Computed values

Cu2O (red copper oxide) in Pn-3m, #224, +2.4% biaxial strain in the (111) plane by rigid-ion Morse (force field) -> V/N 13.2 Å³ per atom; vs observed: unstrained Cu2O (Pn-3m): volume = 12.97 Å³/atom (diffraction)
Ga4Te2SeS, nanosheet by LDA -> length of lattice vector a 3.833 Å, lattice constant b 6.582 Å, mean nearest-neighbour (NN) spacing 2.442 Å, out-of-plane distance between the outermost atoms 5.122 Å, minimum first-shell distance around Te 2.602 Å, longest Te–neighbour distance in the first coordination sphere 2.635 Å
WPtSe2Te2 in P2/m by optB88-vdW -> compression modulus 34 GPa
ZrAu2 in I4/mmm by SevenNet-0 (machine-learned potential) -> V/N 19.3 Å³ per atom